{"compound": "Bi2O2S", "space_group": "P-3m1", "system": "-1% biaxial strain in the (0001) plane", "method": "SOGGA11", "calculated VBM–CBM gap [eV]": 1.60}
{"compound": "HfZrCS", "space_group": "P-6m2", "method": "PET-OMAD-S (machine-learned potential)", "V/N [Å^3/atom]": 14.8}
{"compound": "Mg2STe", "space_group": "No. 156", "system": "-3% [0001] uniaxial strain, lateral dimensions fixed", "method": "HSE06 hybrid DFT", "calculated direct gap Eg,dir [eV]": 2.537, "E(ε) − E(0) [meV per atom]": 5.764, "uniaxial stress (+ tensile, − compressive) [GPa]": -2.205}
{"compound": "MoMgBa2O6", "space_group": "No. 225", "measured": "band gap = 2.7 eV (powder, diffuse reflectance)", "method": "HSE06 hybrid DFT", "calculated VBM–CBM gap [eV]": 3.47}
{"compound": "10H-SiC", "space_group": "No. 156", "system": "ε_[0001] = +0.5%, uniaxial", "measured": "unstrained SiC (cubic, F-43m): smallest direct gap = 6.0 eV (300 K)", "method": "mTASK", "calculated direct gap Eg,dir [eV]": 3.986}
{"compound": "ZnMgSe2", "space_group": "No. 160", "method": "PET-OMat-S (machine-learned potential)", "c44 [GPa]": 17.12, "νH": 0.318, "vL (polycrystal) [km/s]": 4.338, "S-wave velocity of the polycrystalline material [km/s]": 2.243, "elastic-constant Debye temperature TD [K]": 254.7}
{"compound": "SnPb5O8", "space_group": "P-1", "method": "r2SCAN+rVV10", "V/N [Å^3/atom]": 17.7}
{"compound": "Hf3VCN3", "space_group": "I4mm", "method": "PET-OMat-S (machine-learned potential)", "remark": "not the ground state", "V/N [Å^3/atom]": 11.4}
{"compound": "Mg3Sn3Zn2O8", "space_group": "P4mm", "method": "DFT (PBEsol)", "remark": "without LO-TO splitting", "highest optical phonon frequency at Γ [1/cm]": 640}
{"compound": "BiK2O3F", "space_group": "No. 107", "method": "HSE06 hybrid DFT", "calculated direct gap Eg,dir [eV]": 1.721}
{"compound": "Cd3BeO4", "space_group": "No. 121", "system": "lattice fixed to that of BeZn3O4", "method": "r2SCAN meta-GGA", "frequency of the lowest Γ-point optical mode (negative values denote imaginary frequencies) [1/cm]": -103.5}
{"compound": "CrNb5", "space_group": "No. 65", "system": "under an applied pressure of 15 GPa", "method": "PET-OMat-S (machine-learned potential)", "frequency of the lowest Γ-point optical mode (negative values denote imaginary frequencies) [1/cm]": 129.9}
{"compound": "In2Ga3P2As3", "space_group": "R3m", "method": "PET-OMAD-S (machine-learned potential)", "isotropic shear modulus μ (Hill approximation) [GPa]": 32.58, "VRH-averaged elastic modulus E [GPa]": 83.54, "c11 [GPa]": 112.3, "c12 [GPa]": 41.49, "c13 [GPa]": 34.96, "c33 [GPa]": 128.3}
{"compound": "SnPbBa2Se3S", "space_group": "No. 6", "system": "ε_[001] = -1%, uniaxial", "method": "DFT (PBEsol)", "remark": "without LO-TO splitting", "highest optical phonon frequency at Γ [1/cm]": 188}
{"compound": "HfLi2Cl6", "space_group": "No. 148", "system": "ε_[11-20] = -3%, uniaxial", "method": "r2SCAN+D3(BJ)", "remark": "without LO-TO splitting", "highest optical phonon frequency at Γ [1/cm]": 343}
{"compound": "HgNaSbS4", "space_group": "No. 82", "method": "DFT (PBEsol)", "effective mass of electrons [m_e]": 0.38}
{"compound": "Cu2SrGeS2Se2", "space_group": "No. 5", "method": "DFT (PBEsol)", "V/N [Å^3/atom]": 21.5}
{"compound": "WSnCu6Se4S4", "space_group": "No. 44", "system": "ε_biax = +1.6% in the (010) plane", "method": "PET-OMat-S (machine-learned potential)", "V/N [Å^3/atom]": 21.9}
{"compound": "Ca3SeC3", "space_group": "No. 65", "method": "vdW-DF-C09", "ΔEf [eV/atom]": -0.60}
{"compound": "RuNaF6", "space_group": "No. 148", "method": "r2SCAN meta-GGA", "remark": "doubtful", "reciprocal of the direction-averaged inverse hole effective mass [m_e]": 5.270}
{"compound": "BaCaSe2", "space_group": "No. 166", "method": "DFT (PBEsol)", "remark": "without LO-TO splitting", "highest optical phonon frequency at Γ [1/cm]": 207}
{"compound": "ScAlN2", "space_group": "C2/m", "method": "DFT (PBEsol)", "ΔEf [eV/atom]": -1.65}
{"compound": "CsPN2", "space_group": "No. 227", "method": "HSE06 hybrid DFT", "calculated VBM–CBM gap [eV]": 4.20}
{"compound": "CuPt4", "space_group": "I4/m", "method": "MACE-MPA-0 (machine-learned potential)", "V/N [Å^3/atom]": 15.0}